DFT results

According to PBEsol, the (11-20) surface plane of Tl (No. 194) (10.3 Å thick layer) has an electron work function of 3.8 eV. As measured, Tl (P63/mmc) has a work function of 3.7 eV (average of many determinations).
At the rev-vdW-DF2 level, a sheet of MnTiSe3 (R3m) (1 layer) (remark: not the ground state; doubtful) shows an electron work function of 5.2 eV.
According to MS2, the (100) surface plane of Al$_{4}$CuPt (No. 97) (9.2 Å thick layer) has an electron work function of 4.3 eV.
According to LDA, the (100) surface of TiSi (Cmmm) (7.2 Å film) has an electron work function of 3.8 eV.
At the PBEsol level, the (110) surface plane of Al$_{2}$CuAg (No. 99) (7.9 Å thick layer) shows an electron work function of 4.4 eV.
At the PBE level, a film, in (11-20) orientation, of NbN (approx. thickness 9 Å, Hf instead of the outermost Nb) shows an electron work function of 4.0 eV.
At the SCAN level, the (010) surface plane of PtIrSi$_{2}$ (No. 11) (7.1 Å thick layer) shows an electron work function of 5.0 eV.
According to r²SCAN, the (10-10) surface of CaGa2 (P63/mmc) (3.8 Å film) has an electron work function of 3.3 eV.
At the PBE level, the (100) surface plane of FeB-type HfSi (13.8 Å thick layer) shows an electron work function of 2.8 eV.
At the PBE level, a (311) film of Au (about 9 Å thick, with Ag for the outermost Au) shows an electron work function of 4.4 eV.
According to PBE, the (001) surface of BaPtSi (P213) (13.3 Å film) has an electron work function of 3.0 eV.
At the WC level, the (11-20) surface plane of α-Ti (8.8 Å thick layer) shows an electron work function of 3.3 eV. Experimentally, Ti (P63/mmc) has a work function of 4.33 eV.
At the LDA level, an isolated sheet of NbSSe (No. 160) (1 layer thick) (remark: doubtful) shows an electron work function of 6.1 eV.
According to r²SCAN, the (11-20) surface plane of ordered In$_{0.5}$Ga$_{0.5}$Te (No. 166) (6.4 Å thick layer) has an electron work function of 4.5 eV.
At the PBE+D3(BJ) level, an isolated sheet of ReMoS$_{4}$ (No. 8) (thickness of 2 layers) shows an electron work function of 4.4 eV.
At the PBE level, the (100) surface plane of Ni$_{2}$Co$_{2}$Fe (No. 12) (14.2 Å thick layer) shows an electron work function of 4.2 eV.
According to revPBE, the (001) surface plane of ReW$_{2}$ (No. 69) (6.6 Å thick layer) has an electron work function of 4.5 eV.
According to LDA, an isolated sheet of GaIn$_{2}$Te$_{4}$ (No. 156) (thickness of 2 layers) (remark: doubtful) has an electron work function of 4.0 eV.
At the PBEsol level, the (100) surface plane of monoclinic CoGe (No. 12) (5.6 Å thick layer) shows an electron work function of 4.5 eV.
According to PBE, the (100) surface plane of ordered TiGe$_{0.5}$Si$_{1.5}$ (No. 5) (4.2 Å thick layer) has an electron work function of 4.2 eV.
At the PBE level, the (111) surface plane of L12 Ni$_{3}$Mn (No. 221) (6.2 Å thick layer) shows an electron work function of 4.8 eV.
At the optB88-vdW level, the (110) surface plane of ZnCuAgPt (No. 25) (11.2 Å thick layer) (remark: doubtful: the k-mesh, or the interpolation on it, may be too coarse) shows an electron work function of 5.2 eV.
At the HSE06 level, an isolated sheet of graphite (C) (No. 194) (thickness of 2 layers) shows an electron work function of 4.3 eV. When C (graphene monolayer, P63/mmc) is measured, the work function is 4.4 eV (monolayer, UPS).
According to PBEsol, the (100) surface plane of Cu$_{2}$LaSi$_{2}$ (No. 139) (6.2 Å thick layer) has an electron work function of 4.0 eV.